Calculated properties

1. sodium lithium hydride (NaLi2H3) (P-3m1), +1% [11-20] uniaxial strain: GGA-PBEsol (remark: without LO-TO splitting) highest Γ-point phonon frequency 997 cm-1
2. zinc oxide (ZnO): DFT-LDA (remark: without LO-TO splitting) highest Γ-point phonon frequency 555 cm-1; vs observed: highest zone-centre phonon = 552 cm⁻¹ (the silent B1 mode, at 10 K, by inelastic neutron scattering, on a single crystal)